formula & space group & system & method & remark & mean atomic volume [Å³ per atom] & experiment \\
\hline
cubic lanthanum dihydride & - & - & r²SCAN & - & 15 & volume 15.09 Å³/atom (diffraction) \\
FeB-type lanthanum monosilicide & - & - & LDA & - & 24 & volume 25.16 Å³/atom (diffraction) \\
B1 Ga1 Ti1 & P-6m2, no. 187 & -0.5% biaxial strain in the (0001) plane & HSE06 & - & 12 & - \\
Se2 Te1 & C2, no. 5 & -1.6% uniaxial strain along [010] & rVV10 & doubtful: it relaxed to a cell whose proportions differ from the given one's by over 8% & 29 & - \\
As1 Ba1 Br2 Sb1 Sr3 & Pm, no. 6 & - & PBEsol & - & 35 & - \\
Zn4SeS3F4 & P1 & - & PET-MAD-S 1.6+D3(BJ) (machine-learned potential) & - & 19 & - \\
Ac1 K2 La1 Se4 & P2/m, no. 10 & - & PBEsol & - & 32 & - \\
Cd1 Mg1 S3 Se1 Zn2 & Cm, no. 8 & - & CAM-B3LYP & - & 23 & - \\